Simulation summary

Task: estimate the r2SCAN result for Cu2ZnSnS4 (I-4).
Answer: electronic permittivity by r2SCAN 9.28
When it is measured, the electronic permittivity is 7 (room-temperature ellipsometry).